First-principles data

* TiW2O5(PO4)2 in No. 4, element: O: r²SCAN+U surface V_O formation energy 2.82 eV
* Zn3WN4 in No. 121: HSE06 computed Eg^dir 3.53 eV, computed band gap including spin-orbit coupling 3.33 eV, density 7.39 g/cm³, energy relative to the most stable decomposition products 13 meV atom⁻¹ [experimental value: Zn3WN4 (Pmn21): band gap = 4.0 eV (powder, diffuse reflectance)]
* SnSi2O6 in C2/c: HSE06 computed VBM–CBM gap 4.97 eV
* LiSr2BiTe in No. 194: r²SCAN+rVV10 bulk modulus B0 35 GPa
* Bi2CuO6 in No. 87: r2SCAN bulk modulus B0 68 GPa
* TlBa3F9 in No. 166: r2SCAN computed VBM–CBM gap 3.30 eV
* NiAl2GeO6 in R3, (10-17) surface: r²SCAN+U (remark: may be polar) surface formation energy 1.79 J m-2
* SrCa(CO3)2 in No. 26: r2SCAN bulk modulus B0 76 GPa
* Nb4MoSi3 in No. 140: r2SCAN bulk modulus B0 214 GPa
* Lu2V2Si3O12 in No. 142: r²SCAN+U+rVV10 (remark: the magnetic order is undecided) magnetic moment per atom 0.00 μ_B/atom
* Pb2TiO6 in No. 60: an optimally tuned hybrid (PBE-based) optimally tuned αSR 18.6 %, spread of the Wannier function used for tuning 1.03 Å²
* Ti2IrIn in No. 139: r2SCAN heat of formation -0.59 eV/atom
* Rb17BaMg9OF35 in No. 107: HSE06 computed band gap including spin-orbit coupling 5.07 eV
* Cs8Na2In2OS7 in No. 1: HSE06 computed VBM–CBM gap 3.57 eV
* TlLuSe2 in No. 166: HSE06+D3 computed Eg^dir 2.47 eV, computed band gap including spin-orbit coupling 1.23 eV, density 8.36 g/cm³, energy relative to the most stable decomposition products -81 meV atom⁻¹
* MgHg2ZnSe4 in I-4: r²SCAN+rVV10 shear modulus 17 GPa, Young's modulus of elasticity 46 GPa
* Na2AgAs in Cmcm: HSE06 with spin-orbit coupling computed VBM–CBM gap 1.22 eV
* AcCuTeSe in No. 14: r²SCAN+rVV10 shear modulus 31 GPa, Young's modulus of elasticity 78 GPa
* Mg4CdTe5 in No. 82: r²SCAN+rVV10 mean atomic volume 33.6 A^3/atom
* FeAuO3 in No. 62: r²SCAN+U computed Eg^dir 1.06 eV
* Pa3AsN4 in P4/mmm: r2SCAN computed Eg^dir 0.68 eV
* CsGdF4 in No. 63: r2SCAN (remark: the magnetic order is undecided) magnetic moment per atom 0.00 μ_B/atom
* CsBeSbSiTe2 in No. 17: HSE06+D3 mean atomic volume 28.8 A^3/atom
* CuAlSi2N4 in No. 7: r2SCAN density 4.26 g/cm³, energy relative to the most stable decomposition products 84 meV atom⁻¹, atomization energy per atom 5.56 eV/atom
* Zr3Si4Se in No. 59: r2SCAN density 5.45 g/cm³, energy relative to the most stable decomposition products 9 meV atom⁻¹, atomization energy per atom 5.72 eV/atom, DOS at EF 0.28 per eV per atom
* GeSi4Cl2 in No. 164: r²SCAN+D4 magnetic moment per atom 0.00 μ_B/atom
* NaLi5Cu4Be5Sn4SiS20 in No. 82, substitutional nickel impurity at the copper site (Ni_Cu): the study of a defect (r²SCAN, along one configuration coordinate) full width at half maximum of the defect emission at 300 K 0.30 eV, Huang-Rhys factor of the defect 7.0
* Be12GeSi8B3C9N3 in P31m, interstitial H: a hydrogen-like model (on r²SCAN's band mass) (remark: a hydrogen-like estimate) acceptor ionisation energy (EA − EV) 0.03 eV, deepest defect transition level, from the nearer of the VBM and CBM 0.03 eV
* Li4HfTiO6 in C2/c: r2SCAN mean atomic volume 9.5 A^3/atom
* tetragonal BiFeO3: r²SCAN+U+rVV10 density 7.96 g/cm³, energy relative to the most stable decomposition products 24 meV atom⁻¹ [experimental value: BiFeO3 (R3c): density = 8.31 g/cm³ (polycrystal, pycnometer)]
* HfFe2B4 in No. 71: r2SCAN density 8.63 g/cm³, energy relative to the most stable decomposition products 129 meV atom⁻¹, atomization energy per atom 6.26 eV/atom, DOS at EF 0.28 per eV per atom
* Sr9Bi2Te6 in P21/c, (12-1) surface: r²SCAN+rVV10 (remark: perhaps lowered by a distortion) surface formation energy 0.61 J m-2